Simulation summary

## InGaAsSb (P3m1), +1.5% shear strain between [0001] and [1-100]
CHGNet 0.3.0 (machine-learned potential) results
remark: without LO-TO splitting
highest-frequency Γ mode without LO–TO splitting: 150 1/cm

## InN2Y (R-3m)
PET-OMAD-S+D3(BJ) (machine-learned potential) results
remark: without LO-TO splitting
highest-frequency Γ mode without LO–TO splitting: 565 1/cm

## hafnium(IV) selenide, 2D sheet
DFT-PBEsol results
remark: without LO-TO splitting
highest-frequency Γ mode without LO–TO splitting: 226 1/cm

## GaN2Sc (P4/mmm)
DFT-PBE results
remark: without LO-TO splitting
highest-frequency Γ mode without LO–TO splitting: 530 1/cm

## CuPtTi2 (P4/mmm)
SevenNet-l3i5 (machine-learned potential) results
remark: without LO-TO splitting
highest-frequency Γ mode without LO–TO splitting: 273 1/cm

## CaZrCo4Si4 (C2/m)
PET-OMat-S (machine-learned potential) results
remark: without LO-TO splitting
highest-frequency Γ mode without LO–TO splitting: 438 1/cm

## aktashite (As4Cu6Hg3S12), +3% uniaxial strain along [0001]
DFT-PBEsol results
remark: without LO-TO splitting
highest-frequency Γ mode without LO–TO splitting: 365 1/cm

## MoSi6W2 (C222), -1% biaxial strain in the (001) plane
PET-OMat-S (machine-learned potential) results
remark: without LO-TO splitting
highest-frequency Γ mode without LO–TO splitting: 415 1/cm

## CaGeSe3Zn (P-6)
PET-OMat-S (machine-learned potential) results
remark: without LO-TO splitting
highest-frequency Γ mode without LO–TO splitting: 174 1/cm

## h-MgO (P63/mmc)
DFT (r2SCAN) results
remark: without LO-TO splitting
highest-frequency Γ mode without LO–TO splitting: 550 1/cm
observed: MgO (rocksalt, Fm-3m): highest zone-centre phonon 396 cm⁻¹ (single crystal, 300 K, infrared spectroscopic ellipsometry)

## Al3GaN4 (P-43m), -1% biaxial strain in the (001) plane
DFT-PBE results
remark: without LO-TO splitting
highest-frequency Γ mode without LO–TO splitting: 703 1/cm

## ZrPtS2Se2, sheet
DFT-PBEsol results
remark: without LO-TO splitting
highest-frequency Γ mode without LO–TO splitting: 378 1/cm